According to GGA-PBEsol, CuSrSb [P6_3/mmc, no. 194] has a volume of 25.1 Å³ per atom.
At the r²SCAN+D3(BJ) level, H2TeO4 [P2_12_12_1, no. 19] ((001) biaxial strain, ε = -2.25%) shows a volume of 10.7 Å³ per atom.
According to EAM (force field), TiPtAl2 [Fm-3m] (+0.5% uniaxial strain along [110]) has a volume of 16.1 Å³ per atom.
According to PET-MAD-S 1.6 (machine-learned potential), MgZn2O3 [Cmc21] (-1.5% biaxial strain in the (001) plane) has a volume of 11.6 Å³ per atom.
According to rev-vdW-DF2, Ge5S3Se7 [Cm, no. 8] has a volume of 22.5 Å³ per atom.
According to PET-OMat-S (machine-learned potential), TiGe3C4 [P3m1, no. 156] has a volume of 12.5 Å³ per atom.
At the GGA-PBE level, α-quartz GeO2 [P3_221, no. 154] shows a volume of 14.2 Å³ per atom. Measurements on it find a volume of 13.54 Å³/atom (298 K, diffraction).
According to r²SCAN+D3(BJ), AlB4N3As2 [Cm, no. 8] has a volume of 13.3 Å³ per atom.
According to rigid-ion Morse (force field), GeSiO4 [P321] (+1% uniaxial strain along [0001]) has a volume of 18.2 Å³ per atom.
According to PET-OMAD-S (machine-learned potential), CuPt-ordered Ga2PAs [R3m] has a volume of 21.4 Å³ per atom.
According to SevenNet-0 (machine-learned potential), wurtzite ZnS [P63mc] has a volume of 20.3 Å³ per atom. Experiment gives it a volume of 19.81 Å³/atom (diffraction).
At the GGA-PBEsol level, VNbTi2O8 [Cmm2, no. 35] shows a volume of 10.6 Å³ per atom.